We ran PBEsol on Ag3 Ni3 Sn2 (space group P4mm) and found that its formation energy per atom is -0.05 eV atom⁻¹.
We ran AM05 on Ru6BSi2 (space group P-62m) (remark: doubtful: it includes the strain energy of another functional's geometry) and found that its formation energy per atom is -0.30 eV atom⁻¹.
When Cu4 Ta3 (space group I4/mmm) is calculated with PBEsol, the formation energy per atom is 0.07 eV atom⁻¹.
When Ir2VAl (space group Fm-3m) is calculated with LDA, the formation energy per atom is -0.55 eV atom⁻¹.
When In6N3P2As (space group Pmm2) is calculated with vdW-DF-C09 (remark: doubtful: it includes the strain energy of another functional's geometry), the formation energy per atom is 0.08 eV atom⁻¹.
We ran PBE+U on Mg2CrAsO6 (space group Cmcm) and found that its formation energy per atom is -2.28 eV atom⁻¹.
When Cu5 Lu1 (F-43m) is measured, the formation enthalpy is -113 kJ/mol (give or take 0.02, by direct synthesis calorimetry). When Cu5 Lu1 (space group P6/mmm) is calculated with PBEsol, the formation energy per atom is -0.17 eV atom⁻¹.
When Cu1 O7 Sc4 (space group C2/m) is calculated with PBEsol, the formation energy per atom is -2.98 eV atom⁻¹.
In the lab, BiTe (P-3m1) shows a formation enthalpy of -34 kJ/mol, or -0.1762 eV/atom (298 K, EMF of concentration cells). When bismuth monotelluride (BiTe) (space group F-43m) is calculated with MS1, the formation energy per atom is 0.24 eV atom⁻¹.
When YS2 (space group C2/m) is calculated with r2SCAN, the formation energy per atom is -2.04 eV atom⁻¹.
When Au1 Cl1 I2 K4 (space group Imma) is calculated with r2SCAN, the formation energy per atom is -1.51 eV atom⁻¹.
We ran HSE06 on S4 Ta1 V1 (space group P2/c) and found that its formation energy per atom is -0.91 eV atom⁻¹.